DFT results

r²SCAN predicts that Mo2GaSi (molybdenum gallium silicide) in P63/mmc has a D(E) averaged from about 0.2 eV below to about 0.2 eV above E_F of 0.500 states/eV per atom.
GGA-PBEsol gives intermetallic Fe4CoNi3 in P4mm ((100)-plane biaxial strain: +3%, cell clamped out of plane) a D(E) averaged from about 0.2 eV below to about 0.2 eV above E_F of 1.036 states/eV per atom, a degree of spin polarisation around E_F of -54.53 %, a largest single-site spin moment (m_max) of 2.602 μB, an elastic strain energy of 26.47 meV per atom and an average of the two in-plane principal stresses (tension taken as positive) of 12.70 GPa.
GFN1-xTB (tight binding) gives B3N2P in Fmm2 a CBM effective mass of 0.96 mₑ.
When Al2Au (Fm-3m) is measured, the volume is 18.00 Å³/atom (diffraction). BEEF-vdW gives purple plague (Al2Au) in Fm-3m an atomic volume of 19 Å³ per atom.
GGA-PBEsol gives Ca2CoPdZn in Imm2 a ΔE_f of -0.3 eV/atom.
r²SCAN gives AsB6P2Sb3 in P3m1 a ΔE_f of 0.1 eV/atom.
r2SCAN+D3(BJ) gives BiS6SbSc2 in Cm (keeping the Sc2BiSbSe6 lattice) a theoretical VBM–CBM gap of 1.6 eV.
r²SCAN predicts that Hf3O10Si2 in R-3m (keeping the Hf3V2O10 lattice) has a theoretical VBM–CBM gap of 2.6 eV.
DFT-LDA predicts that MnGe4S5 in I4 (remark: not the ground state; doubtful: it includes the strain energy of another functional's geometry) has a ΔE_f of -0.3 eV/atom.
DD-PBE0 predicts that Cl6CsGeSb in P312 has a theoretical min. direct gap of 5.005 eV.
LAK predicts that Bi2ClS4Sc in C2/m (remark: doubtful: it includes the strain energy of another functional's geometry) has a ΔE_f of -1.1 eV/atom.
r²SCAN predicts that Cr3Te2Se2 in C2/m has a net magnetization of 1.4 μ_B/atom.
WC gives intermetallic Zn2GaAl in Pmma a D(E) averaged from about 0.2 eV below to about 0.2 eV above E_F of 0.298 states/eV per atom.
TM predicts that In2Se (indium selenide) in Fmm2 (external pressure of 1.5 GPa) (remark: doubtful: it relaxed to a cell whose proportions differ from the given one's by over 8%) has a D(E) averaged from about 0.2 eV below to about 0.2 eV above E_F of 0.287 states/eV per atom and a Fermi-surface average of v_F of 9.627 10⁵ m/s.
HSE gives SnGe2Br6 in C2/m a CBM effective mass of 0.40 mₑ.
MACE-MPA-0 (machine-learned potential) gives W5Ge3 (tungsten germanide) in I4/mcm (biaxial ε_∥ = -3%, (001) plane) an elastic strain energy of 48.65 meV per atom and an average of the two in-plane principal stresses (tension taken as positive) of -19.02 GPa.
OFR2 gives TiVGe (titanium vanadium germanide) in I4/mmm (remark: doubtful: it includes the strain energy of another functional's geometry) a ΔE_f of -0.6 eV/atom.
GGA-PBEsol gives intermetallic TaRh in P4/nmm a min. optical phonon freq. at Γ (imag. as negative) of 120.4 cm-1.
r2SCAN+rVV10 gives ScPb2TaO6 (scandium lead tantalum oxide) in P21/c (remark: doubtful: it includes the strain energy of another functional's geometry) an E − E(Fm-3m) of -25.83 meV per atom.
r²SCAN predicts that GeLi2MgTe4 in I-4 (remark: doubtful) has a CBM effective mass of 0.66 mₑ.
DFT-LDA gives Ba2BiO9ScSn2 in Cmmm (keeping the Ba2ScBiPb2O9 lattice) a theoretical min. direct gap of 2.045 eV.
GGA-PBEsol predicts that intermetallic NbV4Ni in F-43m has a min. optical phonon freq. at Γ (imag. as negative) of 138.9 cm-1.
r²SCAN gives Ti2Co6B (titanium cobalt boride) in Fm-3m a 589 nm reflectivity of 63.71 %, a n at 589 nm of 4.886, a k at 589 nm of 4.383, a n at 193 nm of 1.264 and a k at 193 nm of 2.058.
r²SCAN predicts that BrCa2N2 in C2/c (biaxial ε_∥ = -1%, (010) plane) has an a of 14.27 Å, a b of 3.974 Å, a cell length c of 6.475 Å, a crystallographic density D_x of 3.487 g/cm3, a mean distance to the closest neighbouring atom of 2.026 Å and a shortest Ca–neighbor distance in the first coordination shell of 2.234 Å.